Computed values

| Compound | Symmetry | Case | observed | Theory | Remark | Result |
|---|---|---|---|---|---|---|
| ordered In<sub>0.2</sub>Ga<sub>0.6</sub>Al<sub>0.2</sub>As | R3m | - | - | SevenNet-l3i5 (machine-learned potential) | - | volume 24.9 Å³/atom |
| intermetallic ScMnPb | P6<sub>3</sub>/mmc | - | - | vdW-DF | doubtful: it includes the strain energy of another functional's geometry | ΔE<sub>f</sub> -0.02 eV/atom |
| intermetallic ZnV<sub>2</sub>Ga<sub>4</sub> | I4/mmm | - | - | r²SCAN | - | volume 15.3 Å³/atom |
| intermetallic CaHf<sub>2</sub>Pt<sub>2</sub> | I4/mmm | - | - | GGA-PBEsol | - | B<sub>0</sub> 121 GPa |
| carborundum | Imm2 | at 10 GPa | SiC (3C, F-43m) at ambient pressure: smallest direct gap 5.8 eV (X5v-X1c critical point transition, assigned with band calculation, reflectivity) | HSE | - | theoretical direct gap E<sub>g</sub>,dir 2.510 eV |
| LaNiZnGa2 | I-4m2 | - | - | r²SCAN | - | average DOS within approximately ±0.2 eV of the Fermi level 0.713 states/eV per atom |
| NbVAu2 | P4/mmm | -1.5% biaxial strain in the (110) plane | - | GGA-PBEsol | - | average DOS within approximately ±0.2 eV of the Fermi level 1.089 states/eV per atom; mean Fermi speed 3.427 10⁵ m/s; energy relative to the unstrained structure 6.461 meV per atom; mean biaxial stress (tension positive) -4.063 GPa |
| MgZnCdSe<sub>3</sub> (magnesium zinc cadmium selenide) | P1 | - | - | GGA-PBEsol | - | directional harmonic mean hole mass ⟨1/m<sub>h</sub>*⟩⁻¹ 0.291 m₀; G<sub>VRH</sub> 18.52 GPa; isotropic Young's modulus in the Voigt–Reuss–Hill (VRH) scheme 49.86 GPa; Voigt-Reuss-Hill Poisson ratio ν<sub>VRH</sub> 0.346; polycrystalline longitudinal elastic wave velocity v<sub>l</sub> 4.058 km s⁻¹ |
| ordered Ba<sub>0.5</sub>Ca<sub>0.5</sub>AuAs<sub>0.25</sub>P<sub>0.75</sub> | Cm | - | - | GGA-PBEsol | - | volume 22.8 Å³/atom |
| Hf2Sn2Se3S5 | Cm | - | - | r2SCAN+D3(BJ) | - | ΔE<sub>f</sub> -1.15 eV/atom |
| intermetallic AgCu<sub>2</sub>Al<sub>3</sub> | P-3m1 | - | - | rev-vdW-DF2 | - | average DOS within approximately ±0.2 eV of the Fermi level 0.351 states/eV per atom |
| IrAgTe<sub>4</sub> (iridium silver telluride) | P2/m | at 1 GPa | - | r2SCAN+SOC | - | average DOS within approximately ±0.2 eV of the Fermi level 0.323 states/eV per atom |
| In2S3 | R-3c | - | - | PET-OMat-S+D3(BJ) (machine-learned potential) | - | total energy with respect to the C2/m structure -10.44 meV per atom |
| ordered Ca<sub>0.5</sub>Sr<sub>0.5</sub>F | R-3m | - | - | vdW-DF3-opt1 | - | volume 21.6 Å³/atom |
| Zr2S2SeTe | P3m1 | - | - | r2SCAN+D3(BJ) | - | volume 25.3 Å³/atom |
| B19 AuTi | Pmma | +0.5% biaxial strain in the (001) plane | - | r2SCAN+SOC | doubtful: the average over energy may be far from the value at the Fermi level itself, and can even change the other way | average DOS within approximately ±0.2 eV of the Fermi level 0.740 states/eV per atom |
| intermetallic ZrTaNb | P3m1 | - | - | r²SCAN | - | ΔE<sub>f</sub> 0.10 eV/atom |
| intermetallic ZrCuInAl | Pmmm | - | - | r²SCAN | - | ΔE<sub>f</sub> -0.34 eV/atom |
| HfTiSi2O8 | I-4m2 | - | - | GGA-PBEsol | - | frequency of the highest optical mode at Γ in the computed cell 1055 cm⁻¹; enthalpy of mixing ΔH<sub>mix</sub> from the I41/amd end members HfSiO<sub>4</sub> and TiSiO<sub>4</sub> 15.77 meV per atom |
| AsB<sub>2</sub>P | P-4m2 | at 4 GPa | - | DSH | - | theoretical direct gap E<sub>g</sub>,dir 1.981 eV |
| InMnO<sub>3</sub> (indium manganese oxide) | P6<sub>3</sub>/mmc | at 3 GPa | - | r2SCAN+SOC | - | net magnetization 0.80 μB per atom |
| RbMgAgTe<sub>2</sub> (rubidium magnesium silver telluride) | I-4m2 | on the lattice of CsMgAgTe2 | - | LC-ωPBE | - | theoretical direct gap E<sub>g</sub>,dir 6.769 eV |
| ZrWMo<sub>2</sub>Si<sub>8</sub> (zirconium tungsten molybdenum silicide) | P4/mmm | - | - | HSE | - | B<sub>0</sub> 200 GPa |
| FH<sub>3</sub>K<sub>4</sub> | I4/mmm | at 6 GPa | - | r2SCAN+D3(BJ) | without LO-TO splitting | ω<sub>max</sub>(Γ) 845 cm⁻¹ |
| ordered BeZn<sub>0.5</sub>Cd<sub>0.5</sub>Se<sub>2</sub> | I-4 | - | - | r²SCAN | without LO-TO splitting | ω<sub>max</sub>(Γ) 501 cm⁻¹ |
| CaZnO<sub>2</sub> (calcium zinc oxide) | Cmcm | - | - | SevenNet-l3i5+D3(BJ) (machine-learned potential) | without LO-TO splitting | ω<sub>max</sub>(Γ) 612 cm⁻¹ |
| PbCdTe2 | P3m1 | - | - | r2SCAN+rVV10 | without LO-TO splitting | ω<sub>max</sub>(Γ) 168 cm⁻¹ |
| KAg<sub>2</sub>VO<sub>4</sub> (potassium silver vanadium oxide) | I-42m | at 2.5 GPa | - | GLLB-SC | - | theoretical band-gap energy 2.30 eV |
| ceria (cerium(IV) oxide) | Fm-3m | -1.5% uniaxial strain along [001] | unstrained CeO2 (Fm-3m): volume 13.20 Å³/atom (diffraction) | r²SCAN | - | volume 13.3 Å³/atom |
| LiC2HO2 | P-1 | +1.5% uniaxial strain along [100] | - | r²SCAN | - | energy relative to the unstrained structure 0.240 meV per atom; uniaxial stress σ (positive in tension) 0.568 GPa |
| BaZn<sub>2</sub>AlGe (barium zinc aluminum germanide) | Imm2 | - | - | r²SCAN | - | ΔE<sub>f</sub> -0.38 eV/atom |
| BeZnSe<sub>2</sub> (beryllium zinc selenide) | P3m1 | -4.5% uniaxial strain along [0001] | - | RS-DDH | - | theoretical band-gap energy 3.64 eV |